Calculated properties

formula; symmetry; case; experiment; theory; remark; result
NiC4N6; P42/mnm; -; NiC4N6 (Pnnm): ordered moment 2.21 μB (for Ni, neutron powder diffraction); DD-PBE0; -; "calculated largest Eg near the Fermi energy 5.618 eV; calculated ε(lowest unoccupied) − ε(highest occupied) 5.618 eV; highest spin moment of any atom 1.733 μ_B"
CoFe3Mn (010) surface; No. 8; 3.9 Å thick film; -; hybrid DFT (HSE06); -; magnetization M 2.93 μB/atom
AgCuGa4; P4/mmm; (101) surface, 13.7 Å film; -; MACE-MPA-0 (machine-learned potential); doubtful: the cells may differ in a second way, such as a distortion that only some of them made, so their differences needn't come from the stated change; surface energy σ 0.58 J m-2
Ag3HfS4; No. 215; -; -; AM05; -; DOS within ~0.4 eV of EF 0.699 states/eV per atom
SnPt2Se6; P-31m; sheet, 2 layers; -; HSE06+D3; -; calculated minimum direct band gap 1.999 eV
Nb4TiTaGe4; No. 83; -; -; r²SCAN+rVV10; doubtful: it includes the strain energy of another functional's geometry; formation energy per atom -0.57 eV per atom
ordered Ga0.5Al1.5NP (010) surface; No. 8; 3.5 Å thick film; -; DFT (LDA); doubtful: it includes the strain energy of another functional's geometry; surface energy σ 0.65 J m-2
V4C3; No. 65; neutral point defect Va_C (site 1 of 2), in the vanadium-rich limit, using a cell of 28 atoms; -; DFT-PBEsol; -; formation energy 0.87 eV
Mn6MgP4; No. 187; -; -; PBEsol+DMFT; -; "largest local d moment surviving at long times in the paramagnet 2.262 μ_B; max. d-shell μ_inst 2.781 μ_B"
Pd3PtW2; No. 25; -; -; DFT-PBEsol; -; "DOS within ~0.2 eV of EF 0.563 states/eV per atom; isotropic shear modulus μ (Hill approximation) 131.7 GPa; VRH-averaged elastic modulus E 342.3 GPa; polycrystalline Poisson's ratio ν (Hill average) 0.299; isotropic aggregate VP 5.260 km s⁻¹; transverse acoustic velocity vT in polycrystalline form 2.816 km s⁻¹"
Zn2OS; No. 122; -; -; hybrid DFT (HSE06); -; calculated minimum direct band gap 2.481 eV
SnCuAu4Mg2; No. 166; -; -; hybrid DFT (HSE06); -; DOS within ~0.4 eV of EF 0.241 states/eV per atom
NbNO; C2/m; -; -; DFT (r2SCAN); doubtful; harmonic mean of the directional hole effective masses 1.981 mₑ
Cu3Au-type Cu3Pd; -; point defect In_Cu, on 1 of 24 sublattice sites; -; DFT-PBEsol; -; DOS within ~0.4 eV of EF 0.320 states/eV per atom
ordered Ta0.75Nb0.25Ru; No. 123; point defect Pt_Ru (site 4 of 4), x_Pt = 12.5%; -; SOGGA; -; DOS within ~0.4 eV of EF 0.839 states/eV per atom
IrLa (10-10) surface; No. 194; 11.5 Å thick film; -; vdW-DF-cx; -; DOS within ~0.2 eV of EF 0.512 states/eV per atom
Ni4Co2PtMnB8; No. 8; -; -; DFT (r2SCAN); -; average volume per atom 8.2 Å^3/atom
AlTi3Ag3Co; No. 21; -; -; DFT-PBEsol; -; "DOS within ~0.4 eV of EF 1.011 states/eV per atom; spin polarisation in the vicinity of the Fermi level 5.76 %; highest spin moment of any atom 0.658 μ_B; E_mix (ref. CoAg3Al4 and CoAg3Ti4, both C222) -29.25 meV/atom"
IrBa2O4; No. 139; point defect Fe_Ir, on 1 of 5 sublattice sites; -; hybrid DFT (HSE06); -; "DOS within ~0.4 eV of EF 0.118 states/eV per atom; spin polarisation in the vicinity of the Fermi level -98.48 %; highest spin moment of any atom 4.114 μ_B"
ordered KMgAs0.5Sb0.5; No. 99; -; -; DFT-PBEsol; -; "elastic stiffness constant C44 12.75 GPa; polycrystalline Poisson's ratio ν (Hill average) 0.230; isotropic aggregate VP 3.966 km s⁻¹; transverse acoustic velocity vT in polycrystalline form 2.348 km s⁻¹; Debye characteristic temperature from elastic data 252.7 K"
Ca4Ba3; No. 139; -; -; PET-MAD-S 1.6 (machine-learned potential); doubtful: it relaxed to a cell whose proportions differ from the given one's by over 8%; bulk modulus K 12 GPa
H2MnPO5; No. 15; point defect N_O (next to 1 P), on 1 of 20 sublattice sites; -; PBEsol+U; not the ground state; "net spin magnetisation per cell 15 μ_B; highest spin moment of any atom 3.871 μ_B"
Heusler GaMnCo2 (110) surface; -; 8.0 Å thick film; -; DFT-PBEsol; -; work function Φ 4.77 eV
Al2MgBa2As4; No. 12; -; -; DFT (r2SCAN); -; calculated band gap 0.64 eV